{"formula": "face-centered cubic Au", "case": "+1.6% biaxial strain in the (001) plane", "lab value": "unstrained Au (Fm-3m): volume 16.88 Å³/atom (293 K, diffraction)", "xc": "revPBE", "mean atomic volume [Å^3/atom]": 18.2}
{"formula": "Hf3SiO8", "sg": "P-43m", "xc": "MACE-MPA-0+D3(BJ) (machine-learned potential)", "polycrystalline longitudinal elastic wave velocity vl [km/s]": 6.366, "shear sound speed (polycrystalline) [km/s]": 3.209, "ΘD (elastic) [K]": 490.4}
{"formula": "B1 LiCl", "case": "-2% biaxial strain in the (001) plane", "xc": "DFT (LDA)", "reciprocal of the direction-averaged inverse hole effective mass [m_e]": 1.040}
{"formula": "Ga3TeSe2", "sg": "Cm", "case": "-2.4% biaxial strain in the (001) plane", "xc": "PBE+D3(BJ)", "mean atomic volume [Å^3/atom]": 25.3}
{"formula": "PtNi4Cu5", "sg": "P4/mmm", "xc": "DFT (r2SCAN)", "net magnetization [μB/atom]": 0.14}
{"formula": "L12 La3In", "sg": "Pm-3m", "case": "-1% biaxial strain in the (110) plane", "xc": "MACE-MPA-0 (machine-learned potential)", "lowest optical phonon frequency at Γ (imaginary shown as negative) [cm⁻¹]": 39.61}
{"formula": "rutile MgF2", "case": "+1.6% uniaxial strain along [110], other dimensions held", "lab value": "unstrained MgF2 (P42/mnm): band gap 12.0 eV", "xc": "hybrid DFT (HSE06)", "computed VBM–CBM gap [eV]": 9.05}
{"formula": "LaLuAl2O6", "sg": "P-3m1", "case": "+0.75% biaxial strain in the (11-20) plane", "xc": "DFT-PBE", "reciprocal of the direction-averaged inverse hole effective mass [m_e]": 1.910, "elastic strain energy [meV atom⁻¹]": 0.854, "average in-plane normal stress (+ tensile, − compressive) [GPa]": 1.550}